{"compound": "filled skutterudite CeFe₄P₁₂", "space_group": "Im3̄", "system": "r²SCAN-relaxed geometry", "method": "LAK", "calculated E_gap [eV]": 0.59, "expt.": "band gap = 0.13 eV (filled skutterudite, single crystal, fit to activated behaviour)"}
{"compound": "YbPO₄", "space_group": "I4₁/amd", "method": "PBE+D3", "average volume per atom [Å³/atom]": 11.8, "expt.": "volume = 11.52 Å³/atom (diffraction)"}
{"compound": "NaSc(SeO3)2", "space_group": "Pnma", "method": "revPBE", "cell parameter a [Å]": 13.318, "unit-cell edge length b [Å]": 5.604, "lattice parameter c [Å]": 8.466, "expt.": "a = 12.807, b = 5.465, c = 8.141 Å (298 K, diffraction, on the paper's own axes)"}
{"compound": "Na₇Co₂O₆", "space_group": "C2/c", "method": "DFT (PBE)", "cell parameter a [Å]": 14.889, "unit-cell edge length b [Å]": 5.798, "lattice parameter c [Å]": 10.588, "β [°]": 105.05}